Computed values

compound & space group & case & functional & remark & result & experimental value \\
\hline
Bi$_{3}$S$_{3}$O$_{2}$ & I4/mmm & +2.4% biaxial strain parallel to (001), zero out-of-plane strain & rVV10 & - & energy relative to the unstrained cell 14.74 meV/atom; mean in-plane stress, positive in tension 4.302 GPa & - \\
Te2Se & R3m & at 1 GPa & GAM & - & calculated band gap 0.5 eV & - \\
pyrochlore Lu$_{2}$V$_{2}$O$_{7}$ & - & [110] axis strained uniaxially by -1.2% & r2SCAN meta-GGA & - & density of states within about 0.4 eV of the Fermi level 0.217 states/eV per atom; spin polarisation near the Fermi level 99.97 %; largest spin moment on one atom 0.886 μB; energy relative to the unstrained cell 1.233 meV/atom; uniaxial stress, positive in tension -3.009 GPa & unstrained Lu2V2O7 (Fd-3m): ordered moment 0.97 μB (powder, for V, 5 K, SQUID saturation moment per V) \\
SrZrPbO$_{5}$ & P$\bar{1}$ & - & r2SCAN meta-GGA & - & mean electron mass 0.43 m_e & - \\
LaCu & P6$_{3}$/mmc & - & r2SCAN meta-GGA & - & energy of formation -0.1 eV/atom & - \\
PbZn3Se2Te2 & Cm & - & r2SCAN meta-GGA & without LO-TO splitting & top optical phonon 215 cm-1 & - \\
MgZn$_{2}$Te$_{3}$ & P$\bar{4}$m2 & - & r2SCAN meta-GGA & - & lattice constant a 4.392 Å; lattice constant c 18.80 Å; density 4.924 g/cm³; mean distance to the nearest neighbour 2.689 Å & - \\
LaCu2HgSi & I4mm & on the lattice of LaZn2HgSi & optB86b-vdW & - & density of states within about 0.2 eV of the Fermi level 0.548 states/eV per atom & - \\
τ-MnAl & P4/mmm & - & DFT-LDA & - & density of states within about 0.4 eV of the Fermi level 0.610 states/eV per atom; spin polarisation near the Fermi level -42.35 %; largest spin moment on one atom 2.679 μB & MnAl (τ, P4/mmm): ordered moment 1.94 μB (for Mn) \\
Ba$_{2}$ZrSnO$_{6}$ & Fm$\bar{3}$m & at a pressure of 4.5 GPa & HISS & - & calculated smallest direct gap 7.152 eV & BaZr0.5Sn0.5O3 (alloy, Pm-3m) at ambient pressure: band gap 4.2 eV (UV-vis diffuse reflectance at room temperature) \\
CuAlS2 & P-4m2 & at 6 GPa & r2SCAN meta-GGA & - & volume 17 Å³/atom & CuAlS2 (I-42d) at ambient pressure: volume 18.57 Å³/atom (diffraction) \\
ordered K$_{2}$S$_{0.5}$Se$_{0.5}$ & R$\bar{3}$m & - & DFT-LDA & doubtful & hole mass (harmonic mean over directions) 2.977 m_e & - \\